Calculated properties

r²SCAN+D4 predicts that Ti₂AlC MAX phase (No. 194) (remark: without LO-TO splitting) has an ω_max(Γ) of 655 cm⁻¹.

revPBE predicts that 1T-ZrSe2 (P-3m1) (remark: it relaxed far from the starting structure; without LO-TO splitting) has an ω_max(Γ) of 242 cm⁻¹.

r²SCAN+D3 predicts that monoclinic gallium(III) sulfide (No. 9) (remark: without LO-TO splitting) has an ω_max(Γ) of 408 cm⁻¹. As measured, it has a highest zone-centre phonon of 407 cm⁻¹ (powder, Raman scattering).

PBEsol, harmonic, on the crystal relaxed again in that gives aluminum tungstate (Al₂W₃O₁₂) (No. 60) (remark: without LO-TO splitting) an ω_max(Γ) of 1039 cm⁻¹.